First-principles data

GGA-PBEsol predicts that Cd3HgSeTe3 [Pmm2, orthorhombic] (remark: doubtful: the gap is so narrow that the bands may be crossed or inverted) has a calculated band gap Eg of 0.11 eV.
HISS predicts that Ni4GaAl3 [P4/mmm, tetragonal] has a calculated band gap Eg of 0.00 eV.
r²SCAN gives In5NP4 [R3m] a calculated band gap Eg of 0.00 eV.
HSEsol predicts that Mg5Se2Te3 [I-4m2, tetragonal] (+1.6% axial strain along [001] at fixed cross-section) has a calculated band gap Eg of 2.82 eV.
evGW0@r²SCAN gives CsHO [Cmc21, orthorhombic] (+3% biaxial (001) strain at constant perpendicular cell length) a calculated band gap Eg of 6.32 eV.
CAM-B3LYP predicts that In2Ga6Se7S [P3m1, trigonal] ((0001) plane strained biaxially by +1%) has a calculated band gap Eg of 3.71 eV.
HSE predicts that SrRu2O6 [P-31m, trigonal] ((10-10) plane strained biaxially by +1.6%) has a calculated band gap Eg of 0.00 eV. Experiment gives unstrained SrRu2O6 (P-31m) a band gap of 0.4 eV (single crystal, 10 K, Ru L3 RIXS).
HSE predicts that TaNbAsP [Pc, monoclinic] has a calculated band gap Eg of 0.00 eV.